Computed values

HSE06 run on Li2SnGeS4 in Cm, -1% biaxial strain in the (100) plane finished: lattice constant a = 8.330 Å, lattice constant b = 9.079 Å, lattice constant c = 5.889 Å, density = 3.245 g/cm³, mean distance to the nearest neighbour = 2.326 Å, shortest distance from Li to its first shell of neighbours = 2.454 Å
r2SCAN run on Cu4ScInAl2S4Se4 in C2, (100) plane strained biaxially by +1% finished: lattice constant a = 7.789 Å, lattice constant b = 11.26 Å, lattice constant c = 7.834 Å, density = 4.409 g/cm³, mean distance to the nearest neighbour = 2.345 Å, shortest distance from Al to its first shell of neighbours = 2.285 Å
r2SCAN run on Sc2NiC4 in Ibam finished: lattice constant a = 7.292 Å, lattice constant b = 8.948 Å, lattice constant c = 4.792 Å, density = 4.178 g/cm³, mean distance to the nearest neighbour = 1.669 Å
r2SCAN run on Ti2CN in C2/m, -1.5% uniaxial strain along [100] finished: lattice constant a = 9.895 Å, lattice constant b = 3.038 Å, lattice constant c = 5.264 Å, density = 5.187 g/cm³, mean distance to the nearest neighbour = 2.123 Å, shortest distance from C to its first shell of neighbours = 2.120 Å
r2SCAN run on PbCd5Se4Te2 in P3m1 finished: lattice constant a = 4.478 Å, lattice constant c = 22.59 Å, density = 5.674 g/cm³, mean distance to the nearest neighbour = 2.719 Å
r2SCAN run on BaNbP2O8 in P-3m1 finished: lattice constant a = 5.245 Å, lattice constant c = 7.404 Å, density = 3.956 g/cm³, mean distance to the nearest neighbour = 1.682 Å
PBEsol run on Mn4Fe2GeSi in P-4m2 (remark: doubtful) finished: lattice constant a = 3.946 Å, lattice constant c = 5.592 Å, density = 8.243 g/cm³, mean distance to the nearest neighbour = 2.410 Å, shortest distance from Mn to its first shell of neighbours = 2.403 Å, longest distance from Mn to its first shell of neighbours = 2.847 Å
HSE06+D3 run on n-butane (C4H10) finished: lattice constant a = 5.622 Å, lattice constant b = 5.116 Å, lattice constant c = 7.800 Å, density = 0.891 g/cm³, mean distance to the nearest neighbour = 1.093 Å, β of the conventional cell = 105.1 ° [experimental value: a = 5.708, b = 5.174, c = 7.87 Å (65 K, neutron powder diffraction, on the paper's own axes)]
r2SCAN run on InPbSb in P63mc, +1.5% biaxial strain in the (0001) plane finished: lattice constant a = 4.467 Å, lattice constant c = 11.24 Å, density = 7.584 g/cm³, mean distance to the nearest neighbour = 3.091 Å, shortest distance from Sb to its first shell of neighbours = 3.053 Å, longest distance from Sb to its first shell of neighbours = 3.167 Å
PBEsol run on Fe3Pd2Ni in Imma finished: lattice constant a = 3.654 Å, lattice constant b = 7.362 Å, lattice constant c = 11.09 Å, density = 9.778 g/cm³, mean distance to the nearest neighbour = 2.532 Å, shortest distance from Fe to its first shell of neighbours = 2.487 Å
r2SCAN run on ZnInPO in Pmc2_1 finished: lattice constant a = 3.886 Å, lattice constant b = 6.203 Å, lattice constant c = 5.891 Å, density = 5.312 g/cm³, mean distance to the nearest neighbour = 2.156 Å, shortest distance from P to its first shell of neighbours = 2.296 Å
r2SCAN run on yttrium orthoaluminate perovskite, (100) plane strained biaxially by +2% finished: lattice constant a = 5.238 Å, lattice constant b = 7.523 Å, lattice constant c = 5.284 Å, density = 5.228 g/cm³, mean distance to the nearest neighbour = 1.989 Å, shortest distance from O to its first shell of neighbours = 1.913 Å [experimental value: YAlO3 (perovskite, Pnma): a = 3.68 Å (cubic or pseudocubic cell, on the paper's own axes); unstrained YAlO3 (perovskite, Pnma): density 5.35 g/cm³ (from unit-cell volume)]